{"formula": "rhombohedral In2Al5Sb4As3", "sg": "#160", "xc": "HSE06", "a [Å]": 4.302, "c-axis length [Å]": 73.62, "density [g/cc]": 4.543, "average distance from each atom to its closest neighbor [Å]": 2.566, "minimum first-shell distance around Sb [Å]": 2.647, "maximum distance from Sb to its first-shell neighbors [Å]": 2.826}
{"formula": "orthorhombic LaMoN3", "sg": "#26", "xc": "PET-OMat-S+D3(BJ) (machine-learned potential)", "remark": "doubtful: it relaxed to a cell whose proportions differ from the given one's by over 8%", "average volume per atom [Å³ per atom]": 13}
{"formula": "cubic Zn2Si", "sg": "#225", "case": "biaxial ε_∥ = +1%, (001) plane", "xc": "HSE12s", "minimum optical phonon frequency ω_min at the Γ point (imaginary modes negative) [cm⁻¹]": 133.2}
{"formula": "ScInSnAl", "sg": "P-1", "xc": "PBEsol", "D(E) averaged from about 0.4 eV below to about 0.4 eV above E_F [states/eV per atom]": 0.458}
{"formula": "cubic MgZr3O", "sg": "#221", "xc": "vdW-DF-cx", "theoretical bandgap energy [eV]": 0.0}
{"formula": "CdMgZnSSe2", "sg": "Cc", "xc": "LDA+U", "theoretical bandgap energy [eV]": 1.5}
{"formula": "cubic Cu7Sn", "sg": "#225", "xc": "GFN1-xTB (tight binding)", "remark": "without LO-TO splitting", "maximum zone-center phonon frequency (no LO-TO splitting) [cm⁻¹]": 215}
{"formula": "CaC4Se4", "sg": "I41/amd", "xc": "BEEF-vdW", "m_e* [m_0]": 0.67}
{"formula": "rhombohedral Y2PtTe", "sg": "#160", "xc": "r²SCAN+SOC", "D(E) averaged from about 0.2 eV below to about 0.2 eV above E_F [states/eV per atom]": 0.304, "mean carrier speed at the Fermi energy [10⁵ m/s]": 3.265}
{"formula": "orthorhombic In4BSb5", "sg": "#44", "xc": "r2SCAN", "density [g/cc]": 5.735, "average distance from each atom to its closest neighbor [Å]": 2.621, "a [Å]": 4.425, "b lattice parameter [Å]": 22.32, "c-axis length [Å]": 6.327, "⟨d⟩ from the In site to its 4 NNs [Å]": 2.821}
{"formula": "orthorhombic Y4Ag3AuTe2", "sg": "#44", "xc": "PBEsol", "D(E) averaged from about 0.4 eV below to about 0.4 eV above E_F [states/eV per atom]": 0.880, "maximum zone-centre vibrational frequency of the computational cell [cm⁻¹]": 223.4, "ΔE_mix vs. P-6m2 Y2Ag2Te and P-6m2 Y2Au2Te [meV/atom]": -3.289}
{"formula": "stannite copper cadmium tin sulfide", "sg": "#121", "xc": "PBEsol", "average volume per atom [Å³ per atom]": 21}
{"formula": "hexagonal CaPdGe", "sg": "#194", "xc": "PBEsol", "E_form [eV/atom]": -0.7}
{"formula": "CsGaS2-mC16", "sg": "#15", "xc": "r2SCAN", "minimum optical phonon frequency ω_min at the Γ point (imaginary modes negative) [cm⁻¹]": 34.00, "⟨ε_∞⟩": 3.529, "directionally averaged long-wavelength refractive index": 1.879}
{"formula": "tetragonal Mn3FeNi2", "sg": "#123", "case": "biaxial ε_∥ = +3%, (110) plane", "xc": "vdW-DF-cx", "remark": "doubtful: the cells may be in different spin or electronic states, so their differences needn't come from the stated change", "D(E) averaged from about 0.2 eV below to about 0.2 eV above E_F [states/eV per atom]": 0.985, "spin polarization near E_F [%]": -19.15, "largest atomic spin magnetic moment [Bohr magnetons]": 3.467}
{"formula": "rhombohedral YSc2AlN4", "sg": "#166", "xc": "PBEsol", "remark": "without LO-TO splitting", "maximum zone-center phonon frequency (no LO-TO splitting) [cm⁻¹]": 663}
{"formula": "tetragonal Ti3AuAl2", "sg": "#123", "case": "using the Ti3CuAl2 cell parameters", "xc": "LDA", "D(E) averaged from about 0.2 eV below to about 0.2 eV above E_F [states/eV per atom]": 0.869}
{"formula": "galena (lead sulfide)", "sg": "#225", "xc": "LC-ωPBE", "theoretical bandgap energy [eV]": 4.7, "measured": "band gap = 0.4 eV (298 K)"}
{"formula": "monoclinic MgBeGe2As2P2", "sg": "#5", "xc": "HSE06", "theoretical bandgap energy [eV]": 1.4}
{"formula": "cubic NaCeOsH6", "sg": "#216", "case": "pressure: 8 GPa", "xc": "PET-OMat-S (machine-learned potential)", "minimum optical phonon frequency ω_min at the Γ point (imaginary modes negative) [cm⁻¹]": 141.4}
{"formula": "tetragonal LaIr2Ga2", "sg": "#139", "xc": "r2SCAN", "elastic tensor component C33 [GPa]": 183.1, "elastic tensor component C44 [GPa]": 57.49, "ν_VRH": 0.298, "longitudinal sound velocity v_l (polycrystalline) [km/s]": 4.205, "transverse acoustic velocity v_T in polycrystalline form [km/s]": 2.257, "elastic Debye temperature θ_D [K]": 282.0}
{"formula": "tetragonal beryllium selenide", "sg": "#129", "case": "[100] axis strained uniaxially by +0.5%", "xc": "HSE06+BSE", "RI at 589 nm (incl. excitons)": 2.519}
{"formula": "Rh2InSn", "sg": "P4/mmm", "xc": "PBEsol", "remark": "doubtful", "mean carrier speed at the Fermi energy [10⁵ m/s]": 4.770}
{"formula": "orthorhombic calcium peroxide", "sg": "#71", "xc": "RPA@r²SCAN", "E_form [eV/atom]": -2.2, "measured": "CaO2 (tetragonal, I4/mmm): formation enthalpy = -659 kJ/mol, or -2.28 eV/atom"}
{"formula": "AgTlSnCl3F3", "sg": "P1", "xc": "LAK", "remark": "doubtful: it includes the strain energy of another functional's geometry", "ΔE_mix vs. P312 AgTlSnF6 and P312 AgTlSnCl6 [meV/atom]": -25.01}
{"formula": "rhombohedral tantalum hemicarbide", "sg": "#166", "case": "using the Hf2C cell parameters", "xc": "AM05", "D(E) averaged from about 0.2 eV below to about 0.2 eV above E_F [states/eV per atom]": 0.648, "mean carrier speed at the Fermi energy [10⁵ m/s]": 2.906}
{"formula": "trigonal In6N5As", "sg": "#157", "xc": "HSE06", "theoretical bandgap energy [eV]": 0.4}
{"formula": "W3MoGeSi7", "sg": "P4mm", "xc": "PET-MAD-S 1.6 (machine-learned potential)", "minimum optical phonon frequency ω_min at the Γ point (imaginary modes negative) [cm⁻¹]": 86.59}
{"formula": "montroydite (mercuric oxide)", "sg": "#62", "case": "biaxial ε_∥ = -1%, (001) plane", "xc": "HSE06+D3", "a [Å]": 6.582, "b lattice parameter [Å]": 5.659, "c-axis length [Å]": 3.660, "density [g/cc]": 10.55, "average distance from each atom to its closest neighbor [Å]": 2.028, "minimum first-shell distance around Hg [Å]": 2.028, "measured": "HgO (Pnma): a = 6.613, b = 5.521, c = 3.522 Å (diffraction, on the paper's own axes); unstrained HgO (Pnma): density = 11.14 g/cm³ (293 K, red form)"}
{"formula": "orthorhombic TiZrB2", "sg": "#38", "xc": "SevenNet-l3i5 (machine-learned potential)", "E_form [eV/atom]": -0.7}
{"formula": "rhombohedral InGa4P2Sb3", "sg": "#160", "case": "pressure: 4 GPa", "xc": "TPSS", "D(E) averaged from about 0.2 eV below to about 0.2 eV above E_F [states/eV per atom]": 0.028}
{"formula": "tetragonal NaKSeO4", "sg": "#82", "xc": "PBEsol", "ε_s": 5}